Within GW (G0W0@HSE06), monoclinic ordered ScAsSe$_{1.5}$Te$_{1.5}$ (No. 6) (at a pressure of 4 GPa) is found to have a calculated VBM–CBM gap of 0.51 eV. Within DFT (r2SCAN), tetragonal CoIn$_{6}$ intermetallic (No. 123) (+2% uniaxial deformation along [100]) is found to have a calculated VBM–CBM gap of 0.00 eV. Within DFT (r2SCAN), orthorhombic CsHg$_{2}$AlTe$_{4}$ (cesium mercury aluminum telluride) (No. 23) is found to have a calculated VBM–CBM gap of 1.61 eV. tetragonal Cs3 F1 H2 (No. 139) was studied in hybrid DFT (HSE06), where its calculated VBM–CBM gap equals 3.64 eV. Lu4GeAsSe2 (P2/m) was studied in DFT (PBEsol), where its calculated VBM–CBM gap equals 0.00 eV. Within AM05, cubic TiCrIrZn intermetallic (No. 216) (up-up-down-down spin configuration) is found to have a calculated VBM–CBM gap of 0.00 eV. Within LDA+U, tetragonal Cr1 O8 Si1 Y2 (No. 82) is found to have a calculated VBM–CBM gap of 1.07 eV. Within LAK, mitrofanovite Pt$_{3}$Te$_{4}$ (at a pressure of 1 GPa) is found to have a calculated VBM–CBM gap of 0.00 eV. As measured, Pt3Te4 (trigonal layered mitrofanovite, R-3m) at ambient pressure has a band gap of 0 eV (metallic, no gap).